α-quartz SiO2 by MACE-MPA-0 (machine-learned potential) -> average volume per atom 13 Å³ per atom [measured: volume = 12.62 Å³/atom (diffraction)]
trigonal MgHg7SSe7 in P3m1 by PET-MAD-S 1.6 (machine-learned potential) -> frequency of the lowest Γ-point optical mode (negative values denote imaginary frequencies) 14.24 cm-1
KHO in Cmc21 by PBEsol+SOC -> theoretical band-gap energy 3.9 eV
orthorhombic SrLaAuSTe2 in Cmcm, (001) plane strained biaxially by -0.8% by HSE06 -> theoretical Eg^dir 1.472 eV
tetragonal NaCuC2 in P4/mmm, +2% biaxial strain in (110), no Poisson relaxation by HSE06 -> theoretical Eg^dir 2.330 eV
tetragonal Ta4AlSi in I422 by r2SCAN -> unit cell dimension a 6.253 Å, unit-cell parameter c 5.066 Å, D_calc 13.06 g/cc, mean nearest-neighbour distance 2.623 Å, average distance between Si and its 10 nearest neighbours 2.641 Å
Pb2AsI in R-3m by HSE06 -> mean density of states in a window of roughly ±0.2 eV centred on EF 0.023 states/eV per atom
orthorhombic TaVGa in Imma, +1% biaxial strain in (100), no Poisson relaxation by r2SCAN -> frequency of the lowest Γ-point optical mode (negative values denote imaginary frequencies) 104.3 cm-1
cubic Mo6IrAl in Pm-3 by PBEsol -> Voigt–Reuss–Hill shear modulus 125.3 GPa, Young's modulus (Voigt–Reuss–Hill average) 325.7 GPa, c11 508.1 GPa, c12 153.7 GPa, c44 99.01 GPa, ν (Hill average) 0.300
monoclinic In3AlP3As in Cm by PBEsol (remark: without LO-TO splitting) -> ω_max(Γ) 409 cm-1
triclinic Cs4TlI3Cl2 in P1 by PBEsol -> average volume per atom 48 Å³ per atom
tetragonal Zn4SSe2Te in I-42m by LDA -> hole effective mass mh* harmonically averaged over directions 0.252 m0, Voigt–Reuss–Hill shear modulus 31.38 GPa, Young's modulus (Voigt–Reuss–Hill average) 81.92 GPa, c11 96.67 GPa, c12 56.41 GPa